Calculated properties

Compound  Symmetry  System  Method  Remark  Volume [Å³ per atom]  observed
Ga₅PAsSb₃  R3m, rhombohedral  uniaxially strained by +1.5% along [112̄0]  HSE  -  26.2  -
SrCoO₆Br  P312, trigonal  uniaxially strained by +1% along [0001]  PET-MAD-S 1.6+D3(BJ) (machine-learned potential)  -  12.4  -
L12 TiPd₃  Pm3̄m, cubic  ε_biax = -2% in the (001) plane  SevenNet-l3i5 (machine-learned potential)  -  14.9  unstrained TiPd3 (Pm-3m): volume = 13.94 Å³/atom (diffraction)
Li₂In₂STe₃  C2, monoclinic  -  MACE-MPA-0 (machine-learned potential)  -  30.7  -
TaMoIr₁₀  C2/m, monoclinic  -  PET-OMat-S (machine-learned potential)  -  14.8  -
Ba₂HfPtO₆  Fm3̄m, cubic  -  r2SCAN+D3(BJ)-ATM  -  13.6  -
PtCoZnGa  F4̄3m, cubic  -  MACE-MPA-0 (machine-learned potential)  not the ground state  13.5  -
GaSb₃Se₄Te₂  R3m, rhombohedral  ε_biax = -0.8% in the (0001) plane  BEEF-vdW  -  30.0  -
Ba₂SnO₄  Pbam, orthorhombic  -  rigid-ion Morse (force field)  doubtful: it relaxed to a cell whose proportions differ from the given one's by over 8%  16.9  Ba2SnO4 (I4/mmm): volume = 16.17 Å³/atom (diffraction)
MgPtPd₂  P4/mmm, tetragonal  ε_biax = +1% in the (001) plane  vdW-DF-cx  -  15.2  -
Na₆OSe₂  P3̄m1, trigonal  -  SevenNet-l3i5+D3(BJ) (machine-learned potential)  -  19.4  -
Rh₃Ru  Pm3̄m, cubic  -  GGA-PBEsol  -  13.5  -
VTl2F4  I4/mmm  -  HSE  -  17.8  -
Ga₂PAs  P3m1, trigonal  -  PET-OMAD-S (machine-learned potential)  -  21.4  -
ZnAl2SiN4  Pm  -  HSE  -  10.4  -
Sr₃CuAg₂As₃  R32, rhombohedral  ε_biax = -3% in the (101̄0) plane  r2SCAN+rVV10  -  22.9  -
Rb₂NaInF₆  I4/m, tetragonal  ε_biax = +3.6% in the (110) plane  GGA-PBEsol  -  17.2  -
In₂Ge₂Te₇  Fd3̄m, cubic  -  r²SCAN  -  32.1  -
SnPbGe3Si3  Pm  -  SevenNet-0 (machine-learned potential)  -  26.1  -
AuSnSb  P3m1  -  PET-MAD-S 1.6 (machine-learned potential)  -  25.4  -
TaNiGe2  P4/mmm  -  GGA-PBEsol  -  14.4  -
Ga₂AlP₂As  I4̄m2, tetragonal  ε_biax = -0.75% in the (001) plane  r²SCAN  -  20.9  -
Ti₂Ag  I4/mmm, tetragonal  -  r²SCAN  -  17.1  -
Sr₂CdO₃  Imm2, orthorhombic  ε_biax = +1.6% in the (001) plane  HSE  -  16.1  -